Calculated properties

Calculations on Ca₄Rh₂Au₂CN (I4/mmm, no. 139) (on the lattice of Sr4Rh2Au2CN) with WC yield a DOS near EF (about ±0.2 eV) of 0.304 states/eV per atom.
With PBEsol, we obtain for Mg₆SnSiNF (F4̄3m, no. 216) (-0.8% uniaxial strain along [111]) a volume per atom of 16 Å^3/atom.
With r2SCAN, we obtain for BaCu₂O₂ (I4₁/amd, no. 141) (+2% uniaxial strain along [100]) an electron effective mass m* of 0.37 m_0.
With PET-OMat-S (machine-learned potential), we obtain for Cd₂Cu₅S₇ (R3m, no. 160) (remark: without LO-TO splitting) a maximum zone-center phonon frequency (no LO-TO splitting) of 324 cm^-1.
With rSCAN, we obtain for BaB₂HfO₆ (R3̄, no. 148) a theoretical direct band gap of 5.378 eV.
With PET-OMat-S+D3(BJ) (machine-learned potential), we obtain for Ga₄NP₃ (P3m1, no. 156) an E_form of -0.3 eV atom⁻¹.
With vdW-DF-C09, we obtain for Pd₃NiSn₂Sb₆ (R3̄, no. 148) (+1% biaxial strain in the (10-10) plane) a DOS near EF (about ±0.4 eV) of 0.433 states/eV per atom.
With rev-vdW-DF2, we obtain for N (C222₁, no. 20) (at 1.5 GPa) a strong-absorption onset (α = 10 μm⁻¹) of 7.510 eV, a R(589 nm) of 4.264 %, an index of refraction n for 589 nm light of 1.520, an extinction coefficient k at 589 nm of 0.000, an index of refraction n for 193 nm light of 1.760 and an extinction coefficient k at 193 nm of 0.000. In experiments on N2 (solid) at ambient pressure, the refractive index is 1.22 (4 K).
Calculations on BiTaO₄ (I4₁/amd, no. 141) with MACE-MPA-0 (machine-learned potential) yield a volume per atom of 16 Å^3/atom. In the lab, BiTaO4 (Pnna) shows a volume of 13.72 Å³/atom (diffraction).
With r2SCAN, we obtain for hcp Al (P6₃/mmc, no. 194) a polycrystalline longitudinal elastic wave velocity vl of 6.777 km s⁻¹, a transverse elastic wave velocity in the polycrystal of 3.271 km s⁻¹ and a Debye temperature from elastic constants of 434.2 K. When Al (Fm-3m) is measured, the longitudinal speed of sound is 6.35 km/s (commercial purity 1100-O) and the transverse speed of sound is 3.13 km/s. When Al (phase not stated) is measured, the Debye temperature is 390 K (100 to 300 K, calorimetric, chosen to fit specific heat at 100-300 K).
Calculations on Fe3CoPt2 (P2/m) (-2.4% biaxial strain in the (010) plane) with PBEsol yield a cell parameter a of 4.289 Å, a cell parameter along the b axis of 2.777 Å, a c-axis lattice parameter of 6.244 Å, a mass density of 13.87 g/cm³, an avg. NN distance rNN of 2.443 Å and a min. Pt–1NN distance of 2.559 Å.
With HSE06, we obtain for Ge₂TeSe₆ (C2/m, no. 12) (+1.6% biaxial strain in the (010) plane, other dimensions held) a DOS near EF (about ±0.2 eV) of 0.057 states/eV per atom.
With PBEsol, we obtain for NbMo₂CrN₂ (P4mm, no. 99) (+3% biaxial strain in the (001) plane, other dimensions held) a net spin moment of 0.3 μB/atom.
Calculations on C₁₂H₈N₂O₄ (P1̄, no. 2) (at 4 GPa) with LDA yield a theoretical direct band gap of 2.050 eV.
Calculations on YRu (R3̄m, no. 166) with HSE06 yield a theoretical band-gap energy of 0.0 eV.
With PET-OMat-S (machine-learned potential), we obtain for Sc₂In₂Al₃Sb₇ (Cm, no. 8) (remark: doubtful: it relaxed to a cell whose proportions differ from the given one's by over 8%; without LO-TO splitting) a maximum zone-center phonon frequency (no LO-TO splitting) of 252 cm^-1.